DFT results

When ordered Sn0.25Si0.75 (space group No. 59) is calculated with DFT (PBEsol), the calculated band gap is 0.23 eV.
When Na2GeClBr3 (space group No. 71) is calculated with DFT (PBEsol), the lowest optical phonon at the zone centre (negative if imaginary) is -83.26 cm⁻¹.
We ran DFT (PBEsol) on CaLa2ZrO6 (space group R-3) and found that its hole mass (harmonic mean over directions) is 1.941 m_e, its shear modulus (Hill average) is 56.07 GPa, its Young's modulus (Hill average) is 141.7 GPa, its elastic constant C11 is 222.5 GPa and its elastic constant C12 is 99.37 GPa.
We ran evGW0@r2SCAN on Ca4LaB3O10 (space group No. 8) (10 GPa) and found that its calculated band gap is 7.39 eV.
We ran r2SCAN+rVV10 on SnWS2Te2 (space group No. 187) and found that its lowest optical phonon at the zone centre (negative if imaginary) is -66.81 cm⁻¹.
When t-HfO2 (biaxially strained by -3% in the (110) plane) is calculated with HSE06+BSE, the refractive index at 589 nm with excitons is 2.270. As measured, unstrained HfO2 (phase not stated) has a refractive index of 1.95 (infrared).
We ran HSE06 hybrid DFT on CaGa2 (space group No. 194) and found that its calculated band gap is 0.00 eV.
When MgPbHg2S4 (space group No. 121) is calculated with HISS (remark: without LO-TO splitting), the highest zone-center phonon frequency is 330 cm⁻¹.
When VMoSiGe (space group No. 25) is calculated with PET-OMAD-S (machine-learned potential), the bulk modulus is 171 GPa.
We ran DFT-LDA on ordered In0.5Ga0.5P0.25As0.75 (space group No. 156) (+3.6% [0001] uniaxial strain) (remark: without LO-TO splitting) and found that its highest zone-center phonon frequency is 316 cm⁻¹.
When β-V2O5 (biaxially strained by +2.4% in the (001) plane) is calculated with rVV10, the energy relative to the unstrained cell is 8.825 meV/atom and the mean in-plane stress, positive in tension is 4.765 GPa.
When ordered Cs0.5K0.5LiTe (space group No. 99) is calculated with MACE-MPA-0 (machine-learned potential), the volume is 34.1 Å³ per atom.
When KB3S5 (space group No. 1) (-2.4% [010] uniaxial strain) is calculated with HSE06 hybrid DFT, the calculated band gap is 3.53 eV.
We ran HSE06 hybrid DFT on Rh2ZnAl (space group No. 123) and found that its formation energy is -1.03 eV per atom.
When Pb2SnSe2Te (space group No. 164) (+4.5% biaxial strain parallel to (10-10), zero out-of-plane strain) is calculated with r2SCAN+SOC, the energy relative to the unstrained cell is 38.01 meV/atom and the mean in-plane stress, positive in tension is 4.027 GPa.
When NaIrS2 (space group R3m) is calculated with HLE17, the mean electron effective mass is 0.47 electron masses.
When CuIn3As2S2 (space group No. 115) is calculated with SevenNet-l3i5 (machine-learned potential) (remark: without LO-TO splitting), the highest zone-center phonon frequency is 267 cm⁻¹.
When Rb2NaCaF6 (space group No. 225) is calculated with PET-MAD-S 1.6 (machine-learned potential), the bulk modulus is 36 GPa.
When Mo3HfS7Te (space group No. 156) is calculated with HSE06+D3(BJ), the elastic constant C33 is 83.01 GPa, the elastic constant C44 is 19.61 GPa and the Poisson's ratio (Hill average) is 0.250.
We ran r2SCAN meta-GGA on AlBAs2 (space group No. 115) (-1.6% [001] uniaxial strain) and found that its calculated smallest direct gap is 0.962 eV.
We ran r2SCAN meta-GGA on ordered Sn0.75Si0.25O2 (space group No. 71) and found that its volume is 11.0 Å³ per atom.
When YWO4 (space group Cmmm) (-3% biaxial strain in the (001) plane) is calculated with DFT (PBEsol), the volume is 12.4 Å³ per atom.
When ordered Ca0.25Sr0.75S (space group No. 123) is calculated with r2SCAN+D3(BJ)-ATM, the lowest optical phonon at the zone centre (negative if imaginary) is 65.19 cm⁻¹, the mean electronic relative permittivity is 4.373, the long-wavelength refractive index (mean over directions) is 2.091 and the birefringence (extraordinary less ordinary index) is 0.001.
When NiAs-type BaO (space group P63/mmc) (+2% biaxial strain in the (10-10) plane) is calculated with r2SCAN meta-GGA, the lowest optical phonon at the zone centre (negative if imaginary) is 73.99 cm⁻¹, the mean lattice thermal conductivity at 300 K is 3.417 W/(m K), the lattice thermal conductivity across the c axis at 300 K is 3.290 W/(m K), the lattice thermal conductivity along the c axis at 300 K is 3.669 W/(m K) and the mean lattice thermal conductivity at 300 K with a single isotope of each element is 3.422 W/(m K). Experiment gives unstrained BaO (Fm-3m) a thermal conductivity of 3 W/(m K) (300 K, experimental value quoted from Landolt-Börnstein).
When CdMnTe2 (space group No. 25) is calculated with DFT (PBEsol) (remark: not the ground state), the formation energy is -0.12 eV per atom.
We ran MEAM (force field) on Mn2Fe (space group No. 15) and found that its lowest optical phonon at the zone centre (negative if imaginary) is 117.2 cm⁻¹.
When η-AuSn4 (space group No. 68) is calculated with optB88-vdW, the density of states within about 0.2 eV of the Fermi level is 0.442 states/eV per atom.
When Si4GeC3 (space group P-43m) is calculated with DFT (PBEsol), the lowest optical phonon at the zone centre (negative if imaginary) is 197.6 cm⁻¹.
When YRhCoP2 (space group I-4m2) is calculated with DFT (PBEsol) (remark: not the ground state), the volume is 14.3 Å³ per atom.
We ran AM05 on Na2LiI3Br6 (space group C2/m) and found that its formation energy is -0.98 eV per atom.
When BaAg2SiS4 (space group I222) is calculated with DFT (PBEsol) (remark: doubtful), the static dielectric constant is 12.1.
When Ga4AlN2As3 (space group No. 160) (biaxially strained by -0.5% in the (0001) plane) is calculated with r2SCAN meta-GGA, the volume is 17.8 Å³ per atom.